Computed values

## FeO (space group Fm-3m), +4.5% uniaxial strain along [111]
r2SCAN meta-GGA results
density of states N(E) averaged over approximately E_F ± 0.2 eV: 0.616 states/eV per atom
⟨v_F⟩: 3.038 10⁵ m/s
electron spin polarization in an energy window around E_F: -99.97 %
maximum site-projected spin moment: 3.676 Bohr magnetons
expt.: FeO (Fm-3m): ordered moment = 4.03 μB (for Fe, for the composition Fe₀.₉₉O, at 8 K, by neutron diffraction, on a powder)

## Pd-Ni compound PdNi2 (space group Immm)
GGA-PBE results
density of states N(E) averaged over approximately E_F ± 0.2 eV: 1.571 states/eV per atom
electron spin polarization in an energy window around E_F: -81.06 %
maximum site-projected spin moment: 0.746 Bohr magnetons

## Y-Zn compound YZn5 (space group P6/mmm), on the lattice of YNi5
WC results
density of states N(E) averaged over approximately E_F ± 0.2 eV: 0.286 states/eV per atom

## strontium yttrium cobalt carbide SrYCo4C4 (space group F222), -2% biaxial strain in the (001) plane
GGA-PBEsol results
density of states N(E) averaged over approximately E_F ± 0.2 eV: 0.698 states/eV per atom
elastic strain energy: 8.386 meV per atom
average in-plane normal stress (+ tensile, − compressive): -5.956 GPa

## ordered Hf0.5Ti1.5CN (space group Pmm2), -3% uniaxial strain along [010]
GGA-PBEsol results
density of states N(E) averaged over approximately E_F ± 0.2 eV: 0.257 states/eV per atom
elastic strain energy: 18.78 meV per atom
applied uniaxial stress (σ > 0 for tension): -20.23 GPa

## ordered Ta0.2Nb0.8P (space group C2/m)
optB88-vdW results
density of states N(E) averaged over approximately E_F ± 0.2 eV: 0.678 states/eV per atom

## Ti3Se5S, atomically thin sheet
r2SCAN meta-GGA results
density of states N(E) averaged over approximately E_F ± 0.2 eV: 0.176 states/eV per atom

## Ir-Rh-Al compound IrRhAl2 (space group P4/mmm), +2% biaxial strain in the (001) plane
GGA-PBEsol results
density of states N(E) averaged over approximately E_F ± 0.2 eV: 0.316 states/eV per atom
⟨v_F⟩: 4.072 10⁵ m/s
elastic strain energy: 12.28 meV per atom
average in-plane normal stress (+ tensile, − compressive): 7.430 GPa